Computed values

formula; symmetry; theory; result; experiment
SnHgK₂Te₄; No. 121; r²SCAN with spin-orbit coupling; band gap by r2SCAN with spin-orbit coupling 0.57 eV; -
VCdO₃; No. 167; r²SCAN; theoretical band gap 0.00 eV; -
SnCu₂Br₆; No. 2; r²SCAN; electronic permittivity by r2SCAN 8.16; -
Pt₂Gd; No. 194; r²SCAN; formation energy -1.08 eV/atom; Pt2Gd (Fd-3m): formation enthalpy = -299.9 kJ/mol (powder, direct synthesis calorimetry)
vacancy-ordered double perovskite cesium hexabromostannate; -; vdW-DF3-opt2; formation energy -1.29 eV/atom; -
Ta₃Ti₃P₂; No. 42; GGA-PBE; formation energy -0.76 eV/atom; -
AgNa₂P; No. 63; r²SCAN; formation energy -0.43 eV/atom; -
AuKTe; No. 187; r²SCAN; "density 6.36 g/cm³; energy above competing phases 8 meV/atom; states at Fermi level 0.03 per eV per atom"; -